LDA run on PtInF6 (C2/m) finished: computed band-gap energy = 0.00 eV
HSE12s run on CoAu3 (P4/mmm) (remark: not the ground state) finished: DOS within ~0.2 eV of E_F = 0.259 states/eV per atom, spin polarization near E_F = -11.67 %, largest single-site spin moment (m_max) = 2.641 Bohr magnetons
HSE06 run on MAX-phase Mn2GaC finished: compression modulus = 86 GPa
r2SCAN+SOC run on Ga2AlBN4 (P3m1) finished: computed E_g^dir = 3.344 eV
PBEsol+SOC run on MgPt5As (P4/mmm) finished: DOS within ~0.2 eV of E_F = 0.462 states/eV per atom
PBEsol run on CuO (copper(II) oxide) (F-43m), +2.4% strain along the [110] axis, no transverse cell relaxation (remark: without LO-TO splitting) finished: highest phonon wavenumber at q = 0 (without LO–TO splitting) = 309 1/cm [lab value: unstrained CuO (monoclinic tenorite, C2/c): highest zone-centre phonon = 633.5 cm⁻¹ (powder, in situ Raman)]
PBEsol run on BaRuFeSe6 (P312) finished: D_calc = 5.740 g/cm^3, mean nearest-neighbor separation = 2.486 Å, unit cell dimension a = 6.614 Å, c = 5.865 Å, mean distance d_avg of the 2 nearest atoms from the Se site = 2.394 Å
Stillinger-Weber (force field) run on Zn3Se2Te (Imm2), (001) biaxial strain, ε = +1.5% finished: E_strained − E_unstrained = 3.695 meV/atom, mean in-plane stress (negative in compression) = 1.568 GPa
vdW-DF-cx run on Pt2InF8 (C2/m) finished: DOS within ~0.4 eV of E_F = 0.255 states/eV per atom
PET-OMAD-S (machine-learned potential) run on Ge8SiC (Imm2) finished: compression modulus = 79 GPa
r2SCAN run on Zn3GaAl (P63mc) finished: formation energy per atom = 0.06 eV per atom
HSE06 run on CsRbHCl (R3m), -0.8% biaxial strain in the (0001) plane finished: lowest zone-centre optic mode frequency (negative when imaginary) = 47.85 1/cm
PBEsol run on ScZn3AlO6 (R3m) finished: static relative permittivity = 12.2
HSE06+D3 run on Bi2STeCl2 (P3m1) finished: volume = 31.2 Å³ per atom
HISS run on BaMg2SeS2 (Immm), +1.5% uniaxial strain along [001] finished: computed band-gap energy = 3.10 eV
r2SCAN run on Ti2Pt2Pd2InAl (P-4m2) finished: DOS within ~0.2 eV of E_F = 0.717 states/eV per atom
PBEsol run on La2Cu2GeGa (P-6m2) finished: compression modulus = 78 GPa
PET-OMat-S (machine-learned potential) run on β-PbO2 (P42/mnm) finished: volume = 14.8 Å³ per atom [lab value: volume = 13.88 Å³/atom (diffraction)]
LDA run on SrSF (C2/m) finished: lowest zone-centre optic mode frequency (negative when imaginary) = 98.23 1/cm
HSE06 run on CaPbTi2O6 (Pmm2) finished: unit cell dimension a = 3.718 Å, unit-cell edge length b = 7.551 Å, D_calc = 5.554 g/cm^3, mean nearest-neighbor separation = 1.952 Å
r2SCAN run on α-ThSi2-type LaGe2 (I41/amd) finished: DOS within ~0.2 eV of E_F = 0.371 states/eV per atom, direction-averaged ω_p = 4.272 eV, intraband plasma frequency ω_p (E ∥ ab) = 3.941 eV, c-axis unscreened plasma energy = 4.867 eV, bulk resistivity × MFP, directional mean = 18.54 10⁻¹⁶ Ω m², (ρλ)_ab = 20.77 10⁻¹⁶ Ω m²
r2SCAN run on Ru4GeSi3 (R3), under 4 GPa pressure finished: volume = 13.1 Å³ per atom
HSE06 run on BaLaCuO4 (I4mm), (001) biaxial strain, ε = +3% (remark: doubtful: it relaxed to a cell whose proportions differ from the given one's by over 8%) finished: DOS within ~0.2 eV of E_F = 0.237 states/eV per atom, E_strained − E_unstrained = 10.91 meV/atom, mean in-plane stress (negative in compression) = 3.549 GPa
r2SCAN run on LaCu2Ga3 (P6/mmm) finished: unit cell dimension a = 5.401 Å, c = 4.103 Å, D_calc = 7.614 g/cm^3, mean nearest-neighbor separation = 2.667 Å, d_min(Cu–first shell) = 2.577 Å, longest Cu–X distance (X = first-shell neighbor) = 2.577 Å